DFT results

monoclinic Mg2Co12B7 (Pm)
functional: DFT (r2SCAN)
V/N: 9 Å3/atom

hexagonal KZn4SbO7 (P63mc)
functional: DFT (r2SCAN)
V/N: 12 Å3/atom
measured: volume 12.50 Å³/atom (293 K, diffraction)

monoclinic Pd2ScF8 (C2/m)
functional: DFT (r2SCAN)
V/N: 13 Å3/atom

monoclinic Ba2Pt2Sn (C2/c)
functional: DFT (r2SCAN)
V/N: 28 Å3/atom

monoclinic C11H11NO4 (P21)
functional: r²SCAN+rVV10
V/N: 9 Å3/atom

orthorhombic Sc3ZrSn2 (Cmmm)
functional: DFT (r2SCAN)
V/N: 23 Å3/atom

rhombohedral Cs2MgMnBr6 (R-3m)
functional: r²SCAN+U+rVV10
V/N: 31 Å3/atom

orthorhombic Cs2NaBi (Cmcm)
functional: r²SCAN+rVV10
V/N: 49 Å3/atom

triclinic Gd4Hf3O12 (P-1)
functional: DFT (r2SCAN)
V/N: 13 Å3/atom

triclinic TlV2(P2O7)2 (P-1)
functional: r²SCAN+U
V/N: 13 Å3/atom

cubic Tb4FeGa6Ge6 (Im-3m)
functional: DFT (r2SCAN)
V/N: 19 Å3/atom

Ca3RhZn (Pmmn)
functional: DFT (r2SCAN)
V/N: 26 Å3/atom

tetragonal Pd4CuZn3 (I4/mmm)
functional: DFT (r2SCAN)
V/N: 14 Å3/atom

monoclinic KAsOF4 (P21/c)
functional: DFT (r2SCAN)
V/N: 14 Å3/atom
measured: volume 14.38 Å³/atom (diffraction)

monoclinic LiNiUS3 (P21/m)
functional: DFT (r2SCAN)
V/N: 19 Å3/atom

rhombohedral Ba2Pt6GeB (R-3m)
functional: DFT (r2SCAN)
V/N: 19 Å3/atom

trigonal FrCu3O2 (P-3m1)
functional: DFT (r2SCAN)
V/N: 22 Å3/atom

monoclinic Y2Zr3Si4 (P21/c)
functional: DFT (r2SCAN)
V/N: 20 Å3/atom

orthorhombic La4As3Se (Pmmm)
functional: r²SCAN+rVV10
V/N: 29 Å3/atom

orthorhombic CaYbBr4 (Cmmm)
functional: r²SCAN+rVV10
V/N: 33 Å3/atom

monoclinic Tl3LaCe2Se6 (C2/m)
functional: r²SCAN+rVV10
V/N: 31 Å3/atom

rhombohedral BaTi4Te8 (R-3m)
functional: r²SCAN+rVV10
V/N: 33 Å3/atom

orthorhombic potassium octahydridotriborate (Cmcm)
functional: DFT (r2SCAN)
V/N: 10 Å3/atom
measured: volume 10.25 Å³/atom (298 K, diffraction)

tetragonal Sr2Mg4InGe3 (P-4m2)
functional: DFT (r2SCAN)
V/N: 24 Å3/atom

rhombohedral Y8Sn3SbTe4 (R-3m)
functional: r²SCAN+rVV10
V/N: 30 Å3/atom

tetragonal ThZrGe2O8 (I-4m2)
functional: DFT (r2SCAN)
V/N: 13 Å3/atom

monoclinic Y2CuAu (P21/m)
functional: DFT (r2SCAN)
V/N: 23 Å3/atom

LaZr2Pd9 (P4/mmm)
functional: DFT (r2SCAN)
V/N: 17 Å3/atom

SrSn2Te3 (Immm)
functional: r²SCAN+rVV10
V/N: 34 Å3/atom

orthorhombic ScHfAu6 (Pmm2)
functional: DFT (r2SCAN)
V/N: 18 Å3/atom

orthorhombic CmSi3N5 (P212121)
functional: DFT (r2SCAN)
V/N: 12 Å3/atom

tetragonal ScIn2Ga (P4/mmm)
functional: DFT (r2SCAN)
V/N: 21 Å3/atom